Computed values

V2WFe (space group Fm-3m), (110) surface, 8.3 Å film / PBEsol / electron work function 4.8 eV
La2Ag3CuAl4 (space group P-4m2) / PET-MAD-S 1.6 (machine-learned potential) / modulus of rigidity (Hill average) 31.84 GPa / E_Hill 84.22 GPa / stiffness matrix element C11 135.4 GPa / stiffness matrix element C12 34.27 GPa / stiffness matrix element C13 65.30 GPa / stiffness matrix element C33 112.5 GPa
Ga7Al3 (space group P-1) / PBEsol (remark: doubtful: the cell's symmetry or starting geometry may have kept it from a lower structure) / a 2.878 Å / lattice constant b 5.690 Å / unit cell dimension c 10.60 Å
Cs2PdI2Cl4 (space group I4/mmm) / PBEsol / volume per atom 32 Å³ per atom [experiment: volume = 33.15 Å³/atom (diffraction)]
Ti3Al (space group P63/mmc), (10-11) surface, 13.5 Å film / r2SCAN / electron work function 4.0 eV
B2 FeSi, In substitutional on Si (In_Si), 1 in every 16 substituted / PBEsol (remark: doubtful: the average over energy may be far from the value at the Fermi level itself, and can even change the other way) / DOS near E_F (about ±0.4 eV) 0.330 states/eV per atom
Rb2MgMnF6 (space group P4/mmm, tetragonal) / r2SCAN (remark: not the ground state) / volume per atom 14 Å³ per atom
Ta2NbW3(010) (space group Cmmm, orthorhombic), 6.8 Å thin film / PBEsol / E_surf 3.2 J m⁻²
CuAl2AsSe2 (space group I-4m2), (100) surface, 7.9 Å film / HSE12 / calculated band gap E_g 1.1 eV
MgTaRuCo (space group F-43m), neutral Co-on-Mg antisite, 32-atom cell / PBEsol+SOC / DOS near E_F (about ±0.4 eV) 0.462 states/eV per atom / total magnetic moment per cell 2.898 μB / largest single-site spin moment (m_max) 1.719 μB / magnitude of the largest atomic orbital magnetic moment 0.143 μB
Mo2Ir3Rh3 (space group P-6m2, hexagonal), neutral N at an interstitial site (N_i), 24 atoms per supercell / HSE06 / DOS near E_F (about ±0.4 eV) 0.559 states/eV per atom
GeSi8C (space group R3m, rhombohedral), P substitutional on Si (P_Si) (site 1 of 8), 1 in every 32 substituted / GFN1-xTB (tight binding) / DOS near E_F (about ±0.4 eV) 0.118 states/eV per atom
BaCaZnIn (space group F-43m), (110) surface, 8.3 Å film / BEEF-vdW / calculated band gap E_g 0.0 eV
WMoRuNi (space group Pmmm, orthorhombic), neutral Ni-on-W antisite (Ni_W), 32-atom simulation cell, with respect to the elemental phases / vdW-DF-cx (remark: doubtful: it includes the strain energy of another functional's geometry) / formation energy E_f 0.5 eV
CaMg5As4(11-20) (space group P-3m1, trigonal), 8.6 Å thin film / rev-vdW-DF2 (remark: doubtful: it includes the strain energy of another functional's geometry) / E_surf 0.9 J m⁻²
WMoSe2Te2 (space group Cm, monoclinic), ultrathin sheet, number of layers: 2 / evGW0@PBEsol / calculated band gap E_g 1.6 eV